First-principles data

formula; symmetry; system; expt.; functional; remark; result
CsGaTe2; Ama2; -; -; HSE06; -; formation energy per atom -0.84 eV/atom
monoclinic AgBi2S3F; No. 11; -; -; r2SCAN; -; volume 21.8 Å^3/atom
orthorhombic MoRu4Al3; No. 65; Cmmm order with 33% unlike pairs; -; r2SCAN; -; volume 13.7 Å^3/atom
Cu5Rh7; P3m1; -; -; BLYP; doubtful: it includes the strain energy of another functional's geometry; formation energy per atom 0.13 eV/atom
monoclinic TlGaCl6; No. 5; -; -; evGW@r²SCAN; -; computed Eg 5.29 eV
rhombohedral Hg2Zn3Se3Te2; No. 160; -; -; vdW-DF-cx; -; volume 28.5 Å^3/atom
Pb5S2Te3; R-3m; -; -; r2SCAN; -; "a-axis lattice constant 4.463 Å; c-axis lattice parameter 54.53 Å; density ρ 7.855 g/cc; average nearest-neighbor distance 3.114 Å"
tetragonal Ba2CoOsO6; No. 123; P4/mmm order with 33% unlike pairs; -; WC; -; magnetic moment 0.30 μB per atom
trigonal W4Se5Te3; No. 156; +1% biaxial strain in the (0001) plane; -; PET-OMat-S+D3(BJ) (machine-learned potential); -; "strain-induced change in total energy 2.587 meV atom⁻¹; average in-plane stress (tensile positive) 1.903 GPa"
Ru5Al2; R-3m; -; -; r2SCAN; -; magnetic moment 0.31 μB per atom
orthorhombic Sr3Fe2O5; No. 65; -; -; optPBE-vdW; -; magnetic moment 0.61 μB per atom
rhombohedral Ta4TiC5; No. 166; -; -; HSE06; -; formation energy per atom -0.82 eV/atom
trigonal WTa2S4Se2; No. 156; -; -; rev-vdW-DF2; -; formation energy per atom -0.98 eV/atom
monoclinic CsKLaBiSe4; No. 10; -; -; AM05; -; formation energy per atom -1.25 eV/atom
orthorhombic Cr4CoNiB4; No. 47; -1% biaxial strain in the (100) plane; -; PBEsol+DMFT; -; computed Eg 0.00 eV
A15 Cr3Pt; -; +2.25% biaxial strain in the (111) plane; unstrained Cr3Pt (Pm-3n): volume = 13.03 Å³/atom (diffraction); PET-OMat-S (machine-learned potential); -; volume 13.6 Å^3/atom